{"compound": "Mg3Zn3Te4Se2", "space_group": "P-4m2, no. 115", "method": "hybrid DFT (HSE06)", "calculated Eg^dir [eV]": 2.30, "calculated band gap in the presence of spin-orbit coupling [eV]": 2.01, "density ρ [g/cm3]": 4.50, "signed distance to the hull of all other phases (positive above) [meV per atom]": 13}
{"compound": "In3B7N10", "space_group": "P-6, no. 174", "method": "hybrid DFT (HSE06)", "calculated Eg^dir [eV]": 0.67, "calculated band gap in the presence of spin-orbit coupling [eV]": 0.67}
{"compound": "HfZr3Sn4O12", "space_group": "P1, no. 1", "method": "HSEsol", "calculated Eg^dir [eV]": 2.81, "density ρ [g/cm3]": 6.79, "signed distance to the hull of all other phases (positive above) [meV per atom]": 48}
{"compound": "Bi2Te3", "space_group": "P-3m1", "method": "hybrid DFT (HSE06)", "calculated Eg^dir [eV]": 1.03, "experiment": "Bi2Te3 (R-3m): smallest direct gap 0.18 eV"}
{"compound": "Mg2Sc2O5", "space_group": "Cmcm, no. 63", "method": "hybrid DFT (HSE06)", "calculated Eg^dir [eV]": 5.68}
{"compound": "Ca2SeS", "space_group": "R3m", "method": "hybrid DFT (HSE06)", "calculated Eg^dir [eV]": 3.70, "calculated band gap in the presence of spin-orbit coupling [eV]": 2.70}
{"compound": "wurtzite MnTe", "space_group": "P63mc", "method": "hybrid DFT (HSE06)", "calculated Eg^dir [eV]": 3.10, "calculated band gap in the presence of spin-orbit coupling [eV]": 2.81, "density ρ [g/cm3]": 4.66, "signed distance to the hull of all other phases (positive above) [meV per atom]": -195, "experiment": "MnTe (P63mc): smallest direct gap 2.7 eV (film, UV-Vis absorption), band gap 2.4 eV (film, UV-Vis absorption); MnTe (hexagonal, P63/mmc): density 6 g/cm³ (298 K)"}
{"compound": "CuNbO3", "space_group": "R3c, no. 161", "method": "r2SCANh", "calculated Eg^dir [eV]": 1.67, "density ρ [g/cm3]": 6.15, "experiment": "CuNbO3 (C2/m): smallest direct gap 2.09 eV (powder, diffuse reflectance)"}
{"compound": "PbSnGe2Se4", "space_group": "Pm", "method": "hybrid DFT (HSE06)", "calculated Eg^dir [eV]": 1.58, "calculated band gap in the presence of spin-orbit coupling [eV]": 1.01}
{"compound": "In5O5(OH)Cl4", "space_group": "P21/m, no. 11", "method": "optB86b-vdW", "calculated Eg^dir [eV]": 0.98}
{"compound": "BiIn2AsO6", "space_group": "R3, no. 146", "method": "HSEsol", "calculated Eg^dir [eV]": 4.47, "density ρ [g/cm3]": 6.29, "signed distance to the hull of all other phases (positive above) [meV per atom]": 88}
{"compound": "SrZn2O3", "space_group": "Immm, no. 71", "method": "hybrid DFT (HSE06)", "calculated Eg^dir [eV]": 3.62, "calculated band gap in the presence of spin-orbit coupling [eV]": 2.98, "density ρ [g/cm3]": 5.96, "signed distance to the hull of all other phases (positive above) [meV per atom]": 45}
{"compound": "BaCdO2", "space_group": "P3121", "method": "hybrid DFT (HSE06)", "calculated Eg^dir [eV]": 2.99}
{"compound": "Ti2TaP6TeO24", "space_group": "R3, no. 146", "method": "r2SCANh", "calculated Eg^dir [eV]": 3.11, "calculated band gap in the presence of spin-orbit coupling [eV]": 3.10, "density ρ [g/cm3]": 3.55, "signed distance to the hull of all other phases (positive above) [meV per atom]": 12}
{"compound": "Li2PbTeO6", "space_group": "Pnn2, no. 34", "method": "hybrid DFT (HSE06)", "calculated Eg^dir [eV]": 3.18, "calculated band gap in the presence of spin-orbit coupling [eV]": 3.17}
{"compound": "ZnIn2SnSb4", "space_group": "I-42m, no. 121", "method": "hybrid DFT (HSE06)", "calculated Eg^dir [eV]": 0.39}
{"compound": "Co7Al22O40", "space_group": "C2, no. 5", "method": "hybrid DFT (HSE06)", "calculated Eg^dir [eV]": 5.04}
{"compound": "CdBe2S3", "space_group": "Cmc21", "method": "hybrid DFT (HSE06)", "calculated Eg^dir [eV]": 4.23, "density ρ [g/cm3]": 3.64, "signed distance to the hull of all other phases (positive above) [meV per atom]": 35}
{"compound": "CoVO4", "space_group": "C2/m", "method": "r2SCAN+U", "calculated Eg^dir [eV]": 2.17}
{"compound": "AsSe2", "space_group": "C2/m, no. 12", "method": "hybrid DFT (HSE06)", "calculated Eg^dir [eV]": 1.25}
{"compound": "Ca4P2O", "space_group": "I4/mmm, no. 139", "method": "hybrid DFT (HSE06)", "calculated Eg^dir [eV]": 2.29}
{"compound": "Cs3InO3", "space_group": "P21/c, no. 14", "method": "hybrid DFT (HSE06)", "calculated Eg^dir [eV]": 3.62, "density ρ [g/cm3]": 5.19, "signed distance to the hull of all other phases (positive above) [meV per atom]": -16}
{"compound": "Ba3PtZrSe2S4", "space_group": "Cc, no. 9", "method": "HSEsol", "calculated Eg^dir [eV]": 2.33, "density ρ [g/cm3]": 5.63, "signed distance to the hull of all other phases (positive above) [meV per atom]": 44}
{"compound": "AlSiAsO6", "space_group": "P42nm, no. 102", "method": "hybrid DFT (HSE06)", "calculated Eg^dir [eV]": 4.74, "calculated band gap in the presence of spin-orbit coupling [eV]": 4.74}
{"compound": "InGaAs2", "space_group": "F-43m, no. 216", "method": "hybrid DFT (HSE06)", "calculated Eg^dir [eV]": 0.42, "calculated band gap in the presence of spin-orbit coupling [eV]": 0.30, "density ρ [g/cm3]": 5.40, "signed distance to the hull of all other phases (positive above) [meV per atom]": 31, "experiment": "Ga0.5In0.5As (alloy): band gap 0.8 eV (polycrystal, 100 K, direct, n = 5e16 to 2.5e18 cm-3, photoconductivity); Ga0.5In0.5As (alloy, F-43m): band gap 0.75 eV"}
{"compound": "LiMgVO4", "space_group": "I-4", "method": "PBE0", "calculated Eg^dir [eV]": 6.50, "density ρ [g/cm3]": 2.64, "signed distance to the hull of all other phases (positive above) [meV per atom]": 78, "experiment": "LiMgVO4 (Cmcm): band gap 3.43 eV (powder, UV-Vis diffuse reflectance)"}
{"compound": "chalcopyrite MgSnAs2", "method": "hybrid DFT (HSE06)", "calculated Eg^dir [eV]": 1.24}
{"compound": "B9C2N9", "space_group": "Cm, no. 8", "method": "hybrid DFT (HSE06)", "calculated Eg^dir [eV]": 2.67}
{"compound": "Mg3ZnTe4", "space_group": "P-43m", "method": "hybrid DFT (HSE06)", "calculated Eg^dir [eV]": 2.82, "calculated band gap in the presence of spin-orbit coupling [eV]": 2.53}
{"compound": "LiAsTeO6", "space_group": "R3, no. 146", "method": "hybrid DFT (HSE06)", "calculated Eg^dir [eV]": 3.25, "calculated band gap in the presence of spin-orbit coupling [eV]": 3.21}
{"compound": "Li4Ba2CaSi2N6", "space_group": "C2/m, no. 12", "method": "hybrid DFT (HSE06)", "calculated Eg^dir [eV]": 2.95, "calculated band gap in the presence of spin-orbit coupling [eV]": 2.95}
{"compound": "LiInTe2", "space_group": "I-42d", "method": "HSE06+D3", "calculated Eg^dir [eV]": 2.47, "calculated band gap in the presence of spin-orbit coupling [eV]": 2.16, "density ρ [g/cm3]": 5.08, "signed distance to the hull of all other phases (positive above) [meV per atom]": -23, "experiment": "band gap 1.5 eV (tetragonal, direct), band gap 1.46 eV (chalcopyrite), density 4.87 g/cm³ (tetragonal)"}